boron nitride (space group #216)
functional: AFQMC
volume: 6 Å³ per atom
measured: volume = 5.91 Å³/atom (diffraction)

NiAs-type BaO (space group P63/mmc), +2% biaxial strain in the (10-10) plane, other dimensions held
functional: DFT (PBEsol)
energy relative to the unstrained cell: 7.990 meV/atom
mean in-plane stress, positive in tension: 3.316 GPa

BaCa2O3 (space group Immm)
functional: DFT (PBEsol)
hole mass (harmonic mean over directions): 0.879 m_e
shear modulus (Hill average): 38.09 GPa
Young's modulus (Hill average): 99.61 GPa
Poisson's ratio (Hill average): 0.308
longitudinal speed of sound in a polycrystal: 5.549 km/s

intermetallic Mg2Y3Lu (space group #123)
functional: rMS-RPBEl
formation energy: -0.1 eV per atom

cubic strontium chloride, -0.8% uniaxial strain along [110]
functional: MACE-MPA-0+D3(BJ) (machine-learned potential)
remark: without LO-TO splitting
highest zone-center phonon: 183 cm⁻¹

intermetallic LaAuZn2 (space group #160)
functional: r2SCAN meta-GGA
volume: 22 Å³ per atom

intermetallic Fe2Pd3Zn (space group #123)
functional: HSEsol
density of states within about 0.4 eV of the Fermi level: 0.360 states/eV per atom
spin polarisation near the Fermi level: -53.59 %
largest spin moment on one atom: 3.526 μB

TaVGe (tantalum vanadium germanide) (space group #129)
functional: r2SCAN meta-GGA
volume: 15 Å³ per atom

Hf2ZrN4 (hafnium zirconium nitride) (space group #12)
functional: HSE06 hybrid DFT
calculated band gap: 1.8 eV

intermetallic SrInZn2Ga (space group #44)
functional: r²SCAN+SOC
formation energy: -0.4 eV per atom

RbFeS2 (rubidium iron sulfide) (space group #15)
functional: DFT (PBEsol)
highest zone-centre vibration of the computed cell: 404.3 cm⁻¹
largest spin moment on one atom: 2.495 μB
measured: ordered moment = 1.83 μB (for Fe)

ordered Mg0.25Zn0.75S0.75Se0.25 (space group #8)
functional: DFT (PBEsol)
static dielectric constant: 9

intermetallic ScAgZnAl (space group #216), +1% biaxial strain in the (001) plane
functional: OFR2
remark: doubtful: the average over energy may be far from the value at the Fermi level itself, and can even change the other way
density of states within about 0.2 eV of the Fermi level: 0.298 states/eV per atom

B2PAs (space group #115)
functional: r2SCAN meta-GGA
formation energy: -0.3 eV per atom

intermetallic LiHfIrSn (space group #216)
functional: mBEEF
hole mass (harmonic mean over directions): 0.620 m_e

Mn4Pt4BiSb3 (space group P-43m)
functional: WC
density of states within about 0.4 eV of the Fermi level: 0.300 states/eV per atom
spin polarisation near the Fermi level: 64.12 %
largest spin moment on one atom: 3.825 μB

Cd2ZnSTe2 (space group #156)
functional: PBEsol+SOC
volume: 29 Å³ per atom

ordered Ba0.75Ca0.25 (space group #123)
functional: r2SCAN meta-GGA
remark: doubtful
mean Fermi velocity: 1.968 10⁵ m/s
Drude plasma energy (mean over directions): 1.900 eV
Drude plasma energy (in the basal plane): 1.901 eV
resistivity times mean free path, ρλ (mean over directions): 33.33 10⁻¹⁶ Ω m²

ZnSc2SnN4 (zinc scandium tin nitride) (space group #82)
functional: vdW-DF3-opt1
formation energy: -1.0 eV per atom

Sr2YS3 (strontium yttrium sulfide) (space group #164)
functional: DFT-LDA
density of states within about 0.2 eV of the Fermi level: 0.228 states/eV per atom

SrThF6 (strontium thorium fluoride) (space group #148)
functional: PET-MAD-S 1.6 (machine-learned potential)
lowest optical phonon at the zone centre (negative if imaginary): 27.04 cm⁻¹

MoNbCN (space group #160), at 5 GPa
functional: optB86b-vdW
density of states within about 0.2 eV of the Fermi level: 0.423 states/eV per atom
mean Fermi velocity: 4.879 10⁵ m/s

MgZn2O3 (magnesium zinc oxide) (space group #31)
functional: r2SCAN meta-GGA
lowest optical phonon at the zone centre (negative if imaginary): 69.11 cm⁻¹
mean lattice thermal conductivity at 300 K: 27.17 W/(m K)
mean lattice thermal conductivity at 300 K with a single isotope of each element: 29.01 W/(m K)

InSr2NaI4Br2 (space group #1)
functional: r2SCAN meta-GGA
formation energy: -1.8 eV per atom